Calculated properties

Cu3Au-type PtCu3, under an applied pressure of 3 GPa
functional: PET-OMAD-S (machine-learned potential)
average volume per atom: 12.1 Å³/atom

L12 Pd3Pb
functional: LDA
average volume per atom: 16.0 Å³/atom
experiment: volume 16.16 Å³/atom (diffraction)

zircon-type LuPO4, under an applied pressure of 12 GPa
functional: PBE
average volume per atom: 11.1 Å³/atom
experiment: LuPO4 (I41/amd) at ambient pressure: volume 11.45 Å³/atom (diffraction)

Bi2O2Se (I4/mmm), (001) biaxial strain, ε = +0.75%
functional: PET-OMAD-S (machine-learned potential)
average volume per atom: 18.5 Å³/atom
experiment: unstrained Bi2O2Se (I4/mmm): volume 18.49 Å³/atom (diffraction)

wurtzite BeS (P63mc)
functional: PET-OMAD-S (machine-learned potential)
average volume per atom: 14.2 Å³/atom

LuAuGe (P6_3mc)
functional: PBEsol
average volume per atom: 19.5 Å³/atom
experiment: volume 19.68 Å³/atom (diffraction)

cubic BAs, [001] axis strained uniaxially by +0.8%
functional: r2SCAN
average volume per atom: 13.8 Å³/atom
experiment: unstrained BAs (F-43m): volume 13.63 Å³/atom (diffraction)

B2 PdCu (Pm-3m)
functional: r2SCAN
average volume per atom: 13.2 Å³/atom
experiment: volume 13.34 Å³/atom (diffraction)